Computed values

CuInS2 in Pmn21
functional: LDA
remark: doubtful: it includes the strain energy of another functional's geometry
E_f: -0.52 eV per atom
observed: CuInS2 (I-42d): formation enthalpy = -222 kJ/mol (give or take 0.034, from 902 to 1,110 K, by Knudsen-cell mass spectrometry)

Ag3Au in #194
functional: PET-OMAD-S (machine-learned potential)
E_f: -0.03 eV per atom

CuGaGe in #129
functional: optB86b-vdW
E_f: 0.01 eV per atom

AlGa2N5Sc2 in #160
functional: r²SCAN+D3(BJ)
E_f: -1.26 eV per atom

La3Y3In3Mg2Al in Imm2
functional: TM
remark: doubtful: it includes the strain energy of another functional's geometry
E_f: -0.42 eV per atom

C5Si4Ti in #160
functional: AM05
remark: doubtful: it includes the strain energy of another functional's geometry
E_f: -0.17 eV per atom

AsN6Sb in #146
functional: HSE06
E_f: 1.20 eV per atom

Li3NaS4Sr2 in #8
functional: r2SCAN
E_f: -1.83 eV per atom

TaAlW6 in P4/mmm
functional: HSE06
remark: doubtful: it includes the strain energy of another functional's geometry
E_f: 0.06 eV per atom

Li3Zn in #225
functional: PBEsol
E_f: -0.08 eV per atom

Al3GaO8Zn2 in #166
functional: LDA
remark: doubtful: it includes the strain energy of another functional's geometry
E_f: -2.73 eV per atom

AgZn2Zr in #38
functional: HSE06
remark: doubtful: it includes the strain energy of another functional's geometry
E_f: -0.10 eV per atom